{"compound": "TiMnFePt", "space_group": "F-43m", "system": "neutral missing Mn atom, 32-site supercell", "method": "PBEsol", "mean radial shift ⟨Δr⟩ of the defect's first neighbours (negative if inward) [Å]": -0.015, "largest displacement of a host atom [Å]": 0.039}
{"compound": "La2Pd2Au3", "space_group": "C2/m", "system": "(001) surface, d_slab = 6.7 Å", "method": "r2SCAN", "workfunction [eV]": 4.65}
{"compound": "SrPtAl6", "space_group": "P4/mmm", "system": "neutral missing Al atom (5-fold site), 32-atom supercell, referenced to the pure elements", "method": "HSE06", "remark": "doubtful: it includes the strain energy of another functional's geometry", "E_f [eV]": 1.35}
{"compound": "Y3As2Bi", "space_group": "P-3m1", "method": "SevenNet-0 (machine-learned potential)", "elastic tensor component C44 [GPa]": 40.22, "polycrystalline Poisson's ratio ν (Hill average)": 0.311, "polycrystalline longitudinal elastic wave velocity vl [km/s]": 3.931, "polycrystalline transverse sound velocity [km/s]": 2.059, "elastic Debye temperature θD [K]": 228.8}
{"compound": "Sc3PdO", "system": "(100) film, about 9 Å thick (on the ordered crystal's own axes), with In for the outermost Sc", "method": "PBEsol", "D(E) averaged from about 0.2 eV below to about 0.2 eV above EF [states/eV per atom]": 0.750}
{"compound": "In2Ga2PSb3", "space_group": "Amm2", "system": "Ge-for-Ga substitution (next to 4 Sb), 1 of 8 replaced", "method": "SCAN+rVV10", "remark": "doubtful: it includes the strain energy of another functional's geometry", "ΔE_sub [eV]": 0.78}
{"compound": "pentavanadium octasulfide", "space_group": "C2/m", "system": "Ni-for-vanadium substitution (site 1 of 3), 1 of 10 replaced", "method": "PBEsol+DMFT", "largest local d moment surviving at long times in the paramagnet [μB]": 1.757, "largest instantaneous d-shell magnetic moment [μB]": 2.290}
{"compound": "MnWIr6", "space_group": "P-6m2", "method": "vdW-DF2", "remark": "not the ground state", "cell volume per atom [Å3/atom]": 15.6}
{"compound": "Rb4NiO4", "space_group": "C2/m", "method": "MACE-MPA-0 (machine-learned potential)", "isotropic shear modulus μ (Hill approximation) [GPa]": 14.24, "Young's modulus E in the Hill approximation [GPa]": 35.71, "polycrystalline Poisson's ratio ν (Hill average)": 0.254, "polycrystalline longitudinal elastic wave velocity vl [km/s]": 3.361, "polycrystalline transverse sound velocity [km/s]": 1.930, "elastic Debye temperature θD [K]": 226.3}
{"compound": "CaPtPb2O6", "space_group": "Cmmm", "system": "neutral missing Pb atom, 30-atom supercell, referenced to the pure elements", "method": "PET-OMAD-S (machine-learned potential)", "E_f [eV]": 5.18}
{"compound": "Ga2Al5N7", "space_group": "C2/m", "system": "(001) surface, 12.8 Å film", "method": "HSE12s", "electron affinity χ [eV]": 2.72}
{"compound": "InSnSb", "space_group": "P6_3mc", "method": "PET-MAD-S 1.6 (machine-learned potential)", "isotropic shear modulus μ (Hill approximation) [GPa]": 16.83, "Young's modulus E in the Hill approximation [GPa]": 42.45, "elastic tensor component C11 [GPa]": 52.63, "elastic tensor component C12 [GPa]": 24.08, "elastic tensor component C13 [GPa]": 21.37, "elastic tensor component C33 [GPa]": 34.84}
{"compound": "CaRu6P4", "space_group": "P-6m2", "system": "neutral missing Ru atom (4-fold site), 33-atom supercell, referenced to the pure elements", "method": "r2SCAN-L", "remark": "doubtful: it includes the strain energy of another functional's geometry", "E_f [eV]": 0.72}
{"compound": "Ti2TaMoAl8", "space_group": "Pm", "method": "PET-OMAD-S (machine-learned potential)", "cell volume per atom [Å3/atom]": 15.4}
{"compound": "ScHf2NbCo8", "space_group": "R3m", "method": "GAM", "D(E) averaged from about 0.4 eV below to about 0.4 eV above EF [states/eV per atom]": 1.377}
{"compound": "Cu2CdSiS4", "space_group": "Pmn2_1", "system": "Fe-for-Si substitution, 1 of 4 replaced", "method": "HSE06", "total magnetization of the cell [μB]": 4, "maximum local spin moment [μB]": 3.764}
{"compound": "tetragonal SnTiO3", "space_group": "P4mm", "method": "GW (G₀W₀@PBE)", "calculated E_gap [eV]": 2.40, "measured": "SnTiO3 (R-3): band gap 1.82 eV (powder, diffuse reflectance)"}
{"compound": "PtAg4", "space_group": "R-3m", "system": "Cd-for-Ag substitution (next to 12 Ag), 1 of 28 replaced", "method": "LDA", "D(E) averaged from about 0.4 eV below to about 0.4 eV above EF [states/eV per atom]": 0.343}
{"compound": "MgHfIr2", "space_group": "P4/mmm", "system": "(110) surface, d_slab = 6.8 Å", "method": "r2SCAN", "surface energy per unit area [J m⁻²]": 2.16}
{"compound": "Ti2Ni2AlBi", "space_group": "I-42d", "method": "MACE-MPA-0 (machine-learned potential)", "elastic tensor component C44 [GPa]": 50.59, "polycrystalline Poisson's ratio ν (Hill average)": 0.297, "polycrystalline longitudinal elastic wave velocity vl [km/s]": 4.947, "polycrystalline transverse sound velocity [km/s]": 2.659, "elastic Debye temperature θD [K]": 342.0}
{"compound": "Mn5ZnGa4", "space_group": "P4/mmm", "method": "LDA", "remark": "doubtful", "D(E) averaged from about 0.2 eV below to about 0.2 eV above EF [states/eV per atom]": 0.632}
{"compound": "MgV2O4", "space_group": "Imma", "system": "Al-for-Mg substitution, 1 of 4 replaced", "method": "optB88-vdW", "remark": "doubtful: it includes the strain energy of another functional's geometry", "ΔE_sub [eV]": 0.30}
{"compound": "Ti2Au2C", "space_group": "R-3m", "method": "PET-MAD-S 1.6 (machine-learned potential)", "formation energy from the elements [eV per atom]": -0.64}
{"compound": "MgSc2Ni", "space_group": "P4/mmm", "method": "PBEsol", "cell volume per atom [Å3/atom]": 19.0}
{"compound": "BeZn7Te8", "space_group": "Amm2", "system": "Ga substituting for Zn (site 2 of 4), 1 in 14", "method": "PET-OMAD-S (machine-learned potential)", "ΔE_sub [eV]": 0.58}
{"compound": "Cs2SnBrClI2", "space_group": "C2/m", "method": "B1WC", "calculated E_gap [eV]": 2.00}
{"compound": "Sn2Ge3C", "space_group": "P3m1", "system": "(11-20) surface, d_slab = 5.9 Å", "method": "optB88-vdW", "D(E) averaged from about 0.2 eV below to about 0.2 eV above EF [states/eV per atom]": 0.457}
{"compound": "MnAu7", "space_group": "C2/m", "system": "Mo-for-Mn substitution, 1 of 4 replaced", "method": "PBEsol", "ΔE_sub [eV]": 1.41}
{"compound": "BaPt2Zn2", "space_group": "I4/mmm", "method": "AM05", "D(E) averaged from about 0.2 eV below to about 0.2 eV above EF [states/eV per atom]": 0.375}
{"compound": "LaIrGe2Si", "space_group": "I4mm", "system": "(100) surface, d_slab = 8.8 Å", "method": "r2SCAN", "D(E) averaged from about 0.2 eV below to about 0.2 eV above EF [states/eV per atom]": 0.500}
{"compound": "AgCu4In", "space_group": "F-43m", "system": "neutral antisite Ag on the Cu sublattice, 24-site supercell", "method": "TASK", "D(E) averaged from about 0.4 eV below to about 0.4 eV above EF [states/eV per atom]": 0.307}
{"compound": "Mg8ScPt6", "space_group": "R-3", "system": "(10-11) surface, d_slab = 12.3 Å", "method": "r2SCAN+SOC", "workfunction [eV]": 3.69}